First-principles data

SrNd2Al2O7 [I4/mmm] / DFT (r2SCAN) / mean atomic volume 11.7 Å³/atom
BaAg₁₂ [I4/mmm] / DFT (r2SCAN) / mean atomic volume 19.8 Å³/atom
Zn₂Ga₂O₅ [Pbca] / DFT (r2SCAN) / mean atomic volume 10.7 Å³/atom
carbon subsulfide [Cmce] / r2SCAN+rVV10 / mean atomic volume 20.4 Å³/atom
ZrGeSi [Cmcm] / DFT (r2SCAN) / mean atomic volume 17.5 Å³/atom
Ho3SnSe2 [C2/m], no spin / r2SCAN+rVV10 / mean atomic volume 25.2 Å³/atom
Sr₃EuRhO₆ [R3̄c] / DFT (r2SCAN) / mean atomic volume 14.4 Å³/atom
BaY₂NiO₅ [Immm] / DFT (r2SCAN) / mean atomic volume 13.6 Å³/atom [expt.: volume = 13.65 Å³/atom (diffraction)]
NaAgSb₂ [Cmcm] / r2SCAN+rVV10 / mean atomic volume 27.0 Å³/atom
wurtzite-derived Zn₂PN₃ / DFT (r2SCAN) / mean atomic volume 10.4 Å³/atom
Ca₃La₂Ag₃RhF₁₈ [P1] / PBE0 / mean atomic volume 13.9 Å³/atom
Sr₄Sn₁₁NbO₁₆ [P1] / DFT (r2SCAN) / mean atomic volume 18.4 Å³/atom
Cu₂CdSnTe₂Se₂ [C2] / r2SCAN+rVV10 / mean atomic volume 26.9 Å³/atom
ZrTa2B6 [P6/mmm] / DFT (r2SCAN) / mean atomic volume 9.5 Å³/atom
Gd₂PdSb₄ [P4̄m2] / DFT (r2SCAN) / mean atomic volume 26.4 Å³/atom
C₄H₁₀ONBr [P2₁/c] / r2SCAN+rVV10 / mean atomic volume 8.9 Å³/atom [expt.: volume = 9.24 Å³/atom (173 K, diffraction)]
BaPd(SeO₃)₂ [C2/c] / hybrid DFT (HSE06) / mean atomic volume 17.6 Å³/atom
Ag₂CuPS₄ [I4̄] / hybrid DFT (HSE06) / mean atomic volume 20.3 Å³/atom
Ac₂SnTe [I4₁/amd] / DFT (r2SCAN) / mean atomic volume 39.5 Å³/atom
Ca₂GaReO₆ [P2₁/c] / DFT (r2SCAN) / mean atomic volume 11.3 Å³/atom
Zn₃Al₂Se₆ [R3] / r2SCAN+rVV10 / mean atomic volume 23.5 Å³/atom
rubidium lead bromide [Pnma] / r2SCAN+rVV10 / mean atomic volume 34.6 Å³/atom
TlAg₇Al₈S₁₆ [P1], spin-paired calculation / DFT (r2SCAN) / mean atomic volume 21.7 Å³/atom
Ba₂HfS₄ [I4/mmm] / r2SCANh / mean atomic volume 27.6 Å³/atom
TaBeGa [Imma] / DFT (r2SCAN) / mean atomic volume 13.2 Å³/atom
Ba₄Ge₂Te₅Se₃ [P1] / DFT (r2SCAN) / mean atomic volume 35.8 Å³/atom
scandium molybdate [Pbcn] / hybrid DFT (HSE06) / mean atomic volume 18.4 Å³/atom
Sm₂Ru₃Ge₅ [P4/mnc] / DFT (r2SCAN) / mean atomic volume 17.6 Å³/atom [expt.: volume = 17.42 Å³/atom (298 K, diffraction)]
Ba₈Sr₂Au₃WO₁₆ [P4̄m2] / DFT (r2SCAN) / mean atomic volume 17.5 Å³/atom
lithium platinate [Fddd], spin-paired calculation / DFT (r2SCAN) / mean atomic volume 9.3 Å³/atom
LaYO₂(O₂) [P2₁/m] / DFT (r2SCAN) / mean atomic volume 15.6 Å³/atom
AlSi₃₁O₆₄ [C2] / DFT (r2SCAN) / mean atomic volume 14.5 Å³/atom